DFT results

Compound & Symmetry & Case & Functional & Volume [Å³ per atom] & expt. \\
\hline
molybdenum (Mo) & - & at 10 GPa & PET-MAD-S 1.6 (machine-learned potential) & 14.9 & Mo (Im-3m) at ambient pressure: volume = 15.57 Å³/atom (diffraction) \\
B$_{2}$NP & P$\bar{4}$m2 & +1% uniaxial strain along [001] & DFT (r2SCAN) & 8.8 & - \\